First-principles data

r2SCAN gives the STaTe(001) surface (#216) (16.0 Å thick) a work function φ of 4.8 eV.

PBE gives the ordered Zr0.6Ti0.4C(010) surface (#12) (9.2 Å thick) a work function φ of 4.0 eV.

As measured, Ir (phase not stated) has a work function of 5.4 eV (value at 0 K, vacuum thermionic emission). PBE predicts that the (11-20) surface of hcp Ir (P63/mmc) (8.3 Å film) has a work function φ of 5.0 eV.

When CaB6 (Pm-3m) is measured, the work function is 2.86 eV (thermionic emitter). HSE06 gives the (110) face of CaB6 (calcium hexaboride) (#221) (14.6 Å thick) a work function φ of 5.0 eV.

Experiment gives the (110) surface of Fe (Im-3m) a work function of 5 eV (single crystal, (110) face, clean surface). PBEsol predicts that the bcc iron(110) surface (#229) (9.9 Å thick) has a work function φ of 5.0 eV.

PBE predicts that the (11-20) surface of TaNbC2 (R-3m) (9.4 Å film) has a work function φ of 4.0 eV.

In the lab, NiSi2 (Fm-3m) shows a work function of 5.03 eV. PBEsol gives the (110) surface of NiSi2 (Fm-3m) (9.5 Å film) a work function φ of 4.8 eV.

r2SCAN predicts that the (11-20) face of PdSe (palladium(II) selenide) (#194) (3.8 Å thick) has a work function φ of 4.8 eV.

WC gives a (110)-oriented film of TaC (tantalum carbide) (around 10 Å in thickness) a work function φ of 4.0 eV.

PBEsol predicts that a free-standing 2D crystal of HfSe2SnTe2 has a work function φ of 5.5 eV.

LDA predicts that the (010) face of hafnium niobium oxide (HfNbO4) (#59) (5.4 Å thick) has a work function φ of 3.7 eV.

r2SCAN gives the (001) surface of Ni2GeSi (P21/m) (11.5 Å film) a work function φ of 4.6 eV.

PBE gives the ordered Hf0.5Ti0.5GeSi(110) surface (#22) (4.4 Å thick) a work function φ of 4.4 eV.

PBE gives a free-standing 2D crystal of S2Se2SnV a work function φ of 5.7 eV.

RPBE predicts that the C2SiTa(11-20) surface (#186) (8.0 Å thick) has a work function φ of 3.8 eV.

optB88-vdW predicts that the (110) surface of Fe2PtNi (Pmmm) (8.5 Å film) has a work function φ of 4.9 eV.

WC predicts that the (010) face of Au-Cu-Sn compound AuCuSn2 (#58) (14.4 Å thick) has a work function φ of 4.2 eV.

LDA gives the (0001) face of Li-Zn compound LiZn3 (#194) (8.7 Å thick) a work function φ of 4.2 eV.

PBEsol predicts that the CN2Nb4(100) surface (#119) (4.4 Å thick) has a work function φ of 3.4 eV.

PBE predicts that the (111) face of Ce-Sn compound CeSn3 (#221) (5.4 Å thick) has a work function φ of 3.6 eV.

PBEsol predicts that a (110) film of VFe (about 10 Å thick, with Al for the outermost V) has a work function φ of 4.8 eV.

PBEsol gives the (11-20) surface of TaMoC2 (P-6m2) (5.9 Å film) a work function φ of 4.2 eV.

PBE+D4 gives the NaCl-type lanthanum monoselenide(001) surface (9.2 Å thick) a work function φ of 2.5 eV.

PBEsol gives the CSi7(11-20) surface (#160) (9.1 Å thick) a work function φ of 4.9 eV.

LDA gives a sheet of Hf2SSe2Te (Pm) (3 layers) (remark: doubtful) a work function φ of 5.2 eV.

r2SCAN predicts that the (001) surface of PdP2 (C2/c) (12.4 Å film) has a work function φ of 5.1 eV.

PW91 gives a (100)-oriented film of Ge2Si2TaW (around 8 Å in thickness, indices relative to the ordered structure's axes, outermost Ge exchanged for C) a work function φ of 4.5 eV.

When Ag (Fm-3m) is measured, the work function is 4.7 eV (clean surface). revPBE gives the hcp silver(10-10) surface (4.9 Å thick) a work function φ of 4.2 eV.

rVV10 gives the (100) face of scandium niobium silicide (ScNbSi2) (#31) (7.4 Å thick) a work function φ of 4.0 eV.

Experiment gives the (110) surface of LaB6 (Pm-3m) a work function of 2.84 eV (single crystal, (110) face, 300 K, field-emission retarding potential). AM05 gives the (110) face of LaB6 (lanthanum hexaboride) (#221) (5.8 Å thick) a work function φ of 4.8 eV.

r2SCAN+D3(BJ)-ATM predicts that a free-standing 2D crystal of GePTe2Ti (#160) (2 layers thick) (remark: doubtful) has a work function φ of 5.2 eV.

PBEsol predicts that a Cl substitutional on S in a sheet of HfS2Se2Sn (x_Cl = 12.5%) has a work function φ of 5.5 eV.